DFT results

ordered Mg0.5Zn0.5Se (P3m1, No. 156) / LDA / incompressibility 60 GPa
rutile SnO2 (P42/mnm), -3% biaxial strain in the (001) plane / PBEsol / average volume per atom 11.8 Å³ per atom [experimental value: unstrained SnO2 (P42/mnm): volume 11.91 Å³/atom (diffraction)]
antiperovskite Ti3InC / r2SCAN / mean density of states in a window of roughly ±0.2 eV centred on E_F 0.633 states/eV per atom
MoSiC2 (P-4m2, No. 115) / PBEsol / direction-averaged resistivity scaling figure of merit (ρ_0λ) 7.974 10⁻¹⁶ Ω m² / basal-plane resistivity scaling figure of merit (ρ_0λ) 7.481 10⁻¹⁶ Ω m² / c-axis resistivity scaling figure of merit (ρ_0λ) 9.186 10⁻¹⁶ Ω m² / ν_VRH 0.362 / polycrystalline longitudinal sound velocity 7.592 km/s / polycrystalline transverse sound velocity 3.526 km/s
α-Sn, +3% biaxial strain in the (001) plane / PBE+SOC / mean density of states in a window of roughly ±0.2 eV centred on E_F 0.091 states/eV per atom
ordered Mg2Sn0.5Si0.5 (P4/mmm, No. 123) / HSE06 / calculated bandgap 0.24 eV
ordered Ga0.5Al0.5Sb (P-4m2, No. 115) / PBEsol / stiffness matrix element C33 80.73 GPa / stiffness matrix element C44 37.87 GPa / ν_VRH 0.262 / empirical-model Hv 4.529 GPa / polycrystalline longitudinal sound velocity 4.367 km/s / polycrystalline transverse sound velocity 2.480 km/s [experimental value: Ga0.5Al0.5Sb (alloy, F-43m): Knoop hardness 335 kgf/mm² (polycrystal)]
zinc-blende AlP (F-43m, No. 216) / PBEsol / lattice thermal conductivity at 300 K, averaged over x, y and z 84.22 W/(m·K) / average lattice thermal conductivity of the isotopically pure crystal at 300 K 84.22 W/(m·K) [experimental value: thermal conductivity 92 W/(m K) (cubic)]